First-principles data

DFT (LDA) gives NiCo2Fe (I-4m2) an atomic volume of 10.2 Å^3/atom.
In the lab, NiNb2O6 (Pbcn) shows a volume of 11.16 Å³/atom (diffraction). DFT-HSE06 gives NiNb2O6 (P42/mnm) an atomic volume of 11.2 Å^3/atom.
DFT-PBEsol gives Sr2CaPBi (P4/mmm) an atomic volume of 34.9 Å^3/atom.
PET-OMat-S (machine-learned potential) predicts that SnTeSe (Pmn2_1) (remark: doubtful: it relaxed to a cell whose proportions differ from the given one's by over 8%) has an atomic volume of 33.5 Å^3/atom.
DFT-PBEsol gives ordered In0.75Al0.25As (Pm) (42% unlike-species pairs, P1 ordering) an atomic volume of 26.8 Å^3/atom.
EAM (force field) gives MoPt5Cu4 (P4/mmm) an atomic volume of 13.4 Å^3/atom.
DFT-r2SCAN predicts that Al2ZnGeN4 (I-42m) has an atomic volume of 10.9 Å^3/atom.
PET-OMAD-S (machine-learned potential) gives Cr4Mo2NbZrC4 (I4mm) (2.5 GPa) an atomic volume of 11.2 Å^3/atom.
mBEEF gives Hf3Zr3PtSb2 (P-62m) an atomic volume of 21.0 Å^3/atom.
Experimentally, FePt (P4/mmm) has a volume of 13.70 Å³/atom (diffraction). PET-OMat-S (machine-learned potential) predicts that L10 FePt (remark: not the ground state) has an atomic volume of 13.0 Å^3/atom.
PET-MAD-S 1.6 (machine-learned potential) gives Zn3Cd3S2Se4 (Pm) (biaxial ε∥ = -0.8%, (001) plane) an atomic volume of 24.3 Å^3/atom.
PET-OMat-S+D3(BJ) (machine-learned potential) gives CBr3F3Ge (C2/m) (1 GPa) an atomic volume of 22.4 Å^3/atom.
DFT-HSE06 predicts that AcLi2NaP2 (P-3m1) (uniaxially strained by +0.8% along [0001]) has an atomic volume of 20.2 Å^3/atom.
DFT-HSE06 predicts that ScB4As5 (I-4) has an atomic volume of 16.0 Å^3/atom.
As measured, Nb2O5 (C2/c) at ambient pressure has a volume of 11.91 Å³/atom (diffraction). r²SCAN+D3(BJ) gives Nb2O5 (P-1) (8 GPa) an atomic volume of 10.7 Å^3/atom.
DFT-PBEsol gives Pt2B (Pnnm) (at 16 GPa) an atomic volume of 12.2 Å^3/atom.
PET-OMAD-S (machine-learned potential) predicts that La3Cu3Bi4 (I-43d) (-1% uniaxial strain along [110]) has an atomic volume of 24.6 Å^3/atom.
PET-MAD-S 1.6 (machine-learned potential) gives Zn3BeSe4 (P-43m) (uniaxially strained by -3% along [001]) an atomic volume of 21.0 Å^3/atom.
r²SCAN+D3(BJ) predicts that C6H4F4Br2As2 (P-1) has an atomic volume of 16.1 Å^3/atom.
rVV10 predicts that ordered ZrS1.5Se0.5 (Fmm2) (4 GPa) has an atomic volume of 18.8 Å^3/atom.
r²SCAN+D3(BJ) gives CH4N2S (Pmc21) an atomic volume of 10.6 Å^3/atom.
DFT-r2SCAN predicts that ordered ScSbSe1.5Te1.5 (Pm) (remark: doubtful: the cells may differ in a second way, such as a distortion that only some of them made, so their differences needn't come from the stated change) has an atomic volume of 29.6 Å^3/atom.
DFT (LDA) gives Tl3PoF (Pm-3m) an atomic volume of 27.1 Å^3/atom.
Measurements on unstrained Ti6O (P-31m) find a volume of 15.43 Å³/atom (diffraction). PET-MAD-S 1.6 (machine-learned potential) predicts that Ti6O (P-31m) (biaxial ε∥ = -1.2%, (11-20) plane) has an atomic volume of 15.2 Å^3/atom.